DFT results

At the PBEsol level, Co₅NiSi₆ (C2/m, no. 12) shows an atomic volume of 10.5 A^3/atom.

At the HSE06 level, CoGe₃Ni₃Zr₂ (Amm2, no. 38) (-1% biaxial strain in the (001) plane) shows an atomic volume of 13.9 A^3/atom.

In experiments on unstrained InP (F-43m), the volume is 25.27 Å³/atom (diffraction). According to HSE06, WZ InP (-0.8% biaxial strain in the (10-10) plane) has an atomic volume of 25.4 A^3/atom.

In experiments on Bi2Te3 (R-3m), the volume is 33.95 Å³/atom (diffraction). At the MACE-MPA-0 (machine-learned potential) level, Bi2Te3 (R-3c) shows an atomic volume of 38.5 A^3/atom.

Measurements on unstrained AgGaS2 (I-42d) find a volume of 21.15 Å³/atom (diffraction). According to r2SCAN, chalcopyrite AgGaS₂ (+1.2% biaxial strain in the (100) plane) has an atomic volume of 21.7 A^3/atom.

In the lab, C5H6N2O5 (P-1) at ambient pressure shows a volume of 9.51 Å³/atom (298 K, diffraction). According to HSE06+D3(BJ), C₅H₆N₂O₅ (P-1, no. 2) (at 3 GPa) has an atomic volume of 8.1 A^3/atom.

At the PBE level, AuHo₂V₃ (P6₃/mmc, no. 194) shows an atomic volume of 18.9 A^3/atom.

At the AM05 level, BaCuOS (Pmmm, no. 47) shows an atomic volume of 19.9 A^3/atom.

At the r2SCAN+D3(BJ)-ATM level, InNb₃Ru₄ (R-3m, no. 166) (+0.75% biaxial strain in the (0001) plane) shows an atomic volume of 15.9 A^3/atom.

At the r2SCAN+D3(BJ) level, ordered AlSe₀.₅S₀.₅ (Cm, no. 8) (remark: doubtful) shows an atomic volume of 24.2 A^3/atom.

At the PBEsol level, Mn₃Si₂Te₆ (P-31c, no. 163) (at 3 GPa) (remark: not the ground state) shows an atomic volume of 22.6 A^3/atom.

According to HSE06, Ba2SeH2 (I4/mmm) (-1.6% uniaxial strain along [100]) has an atomic volume of 23.9 A^3/atom.

At the PBEsol level, LuAu2 (P6/mmm) shows an atomic volume of 19.9 A^3/atom.

According to revTPSS, AgIn₃Ir₂Y₃ (P-62m, no. 189) (at 8 GPa) has an atomic volume of 19.9 A^3/atom.

According to HSE06, CuInS₄Sb (Imma, no. 74) has an atomic volume of 21.3 A^3/atom.

According to EAM (force field), Al₂Ta₅W (P-4m2, no. 115) has an atomic volume of 18.2 A^3/atom.

At the PBEsol level, Co₄FeZr (F-43m, no. 216) shows an atomic volume of 12.2 A^3/atom.

According to PBEsol, C₂SiTi (P6₃mc, no. 186) has an atomic volume of 11.6 A^3/atom.

According to PBEsol, Cd2La3YO8 (Amm2) has an atomic volume of 15.3 A^3/atom.

At the r2SCAN level, Ba₄O₁₂Ru₂TaZr (R-3m, no. 166) (+1% biaxial strain in the (0001) plane) shows an atomic volume of 14.5 A^3/atom.

When unstrained Br3CsPb (Pnma) is measured, the volume is 39.83 Å³/atom (diffraction). At the PBEsol level, orthorhombic Br₃CsPb (-0.5% biaxial strain in the (010) plane) shows an atomic volume of 36.5 A^3/atom.

At the r2SCAN level, Pb3GeO8 (P2) shows an atomic volume of 12.6 A^3/atom.

At the HSE06 level, BiNaRb₂ (P6₃/mmc, no. 194) shows an atomic volume of 44.0 A^3/atom.

At the PBEsol level, CuMo₃PtTiW₂ (Pm, no. 6) shows an atomic volume of 14.9 A^3/atom.